Crystal & Space group & Case & Method & Remark & Highest phonon wavenumber at q = 0 (without LO–TO splitting) [cm-1] & lab value \\
\hline
titanium nickel silicide (TiNiSi) & P$\bar{6}$2m, #189 & - & MACE-MPA-0 (machine-learned potential) & without LO-TO splitting & 375 & - \\
WP2 & Cmc21 & -1% biaxial strain in the (100) plane & PBEsol & without LO-TO splitting & 553 & unstrained WP2 (Cmc21): highest zone-centre phonon = 550 cm⁻¹ (single crystal, Raman scattering) \\
intermetallic HfZrRuZn & I4/mmm, #139 & - & r2SCAN & without LO-TO splitting & 231 & - \\
SrPdH6 & R-3m & -2.25% uniaxial strain along [0001], other dimensions held & PBEsol & without LO-TO splitting & 1974 & - \\
SO$_{3}$ (sulfur trioxide) & P2$_{1}$/c, #14 & - & SevenNet-l3i5+D3(BJ) (machine-learned potential) & without LO-TO splitting & 1430 & - \\
MgTi2O4 & Fd-3m & +1% biaxial strain in the (110) plane & PBEsol & without LO-TO splitting & 637 & - \\
intermetallic ZrIr$_{2}$Pt & P4/mmm, #123 & - & HSE06 & without LO-TO splitting & 207 & - \\
intermetallic PdAuAgIn & I$\bar{4}$m2, #119 & - & r2SCAN & without LO-TO splitting & 160 & - \\
Zn$_{3}$CdSe$_{3}$Te & Cm, #8 & uniaxially strained by -1.5% along [001] & MACE-MPA-0 (machine-learned potential) & without LO-TO splitting & 186 & - \\
intermetallic TaNbCo$_{3}$Ag & R3m, #160 & - & vdW-DF2 & without LO-TO splitting & 331 & - \\
rubidium gold chloride (Rb$_{4}$AuCl$_{3}$) & Pm$\bar{3}$m, #221 & - & PBEsol & without LO-TO splitting & 110 & - \\
lithium strontium antimonide (Li$_{4}$SrSb$_{2}$) & R$\bar{3}$m, #166 & - & PET-OMat-S (machine-learned potential) & without LO-TO splitting & 375 & - \\